DFT results

Compound; Symmetry; System; measured; Functional; Remark; Result
Bi2Se3; -; nanosheet; -; HSE06@PBE; -; ionization potential 6.30 eV
Sr2HgB2O6; R-3m; -; -; MACE-MPA-0 (machine-learned potential); -; formation energy per atom -2.40 eV/atom
BaSrHfSnO6; P4/nmm; -; -; DFT (PBEsol); without LO-TO splitting; highest optical phonon frequency at Γ 832 cm⁻¹
Ga2Al3Sb4As; Imm2; -; -; DFT (PBEsol); -; m_e* 0.06 m₀
anatase-type ZrO2; I41/amd; -; ZrO2 (P21/c): volume = 11.72 Å³/atom (diffraction); DFT (PBE); -; cell volume per atom 14.6 Å³ per atom
KF; Fm-3m; +1.5% uniaxial strain along [111]; unstrained KF (Fm-3m): band gap = 10.9 eV; HSE06@PBE; -; theoretical minimum direct energy gap 8.363 eV
ScNbSn4; F222; -; -; r2SCAN meta-GGA; -; D(E) averaged from about 0.2 eV below to about 0.2 eV above E_F 0.372 states/eV per atom
La2ZnSnO6; P4/mmm; -; -; MACE-MPA-0 (machine-learned potential); -; formation energy per atom -2.50 eV/atom
InGaAl4N6; Cm; +1.6% biaxial strain in the (100) plane; -; r2SCAN+rVV10; -; m_e* 0.26 m₀
InAlO3; I4/mcm; -; -; DFT (PBEsol); -; "D_calc 6.354 g/cm^3; mean nearest-neighbour distance 1.938 Å; lattice parameter along the a axis 5.252 Å"
Ge2Sc2Te5; P-3m1; +2.4% biaxial strain in the (0001) plane, other dimensions held; -; rVV10; -; lowest optical phonon frequency at Γ (imaginary shown as negative) -57.76 cm⁻¹
Ga2Al3P2As3; R3m; -; -; DFT (PBE); -; cell volume per atom 22.5 Å³ per atom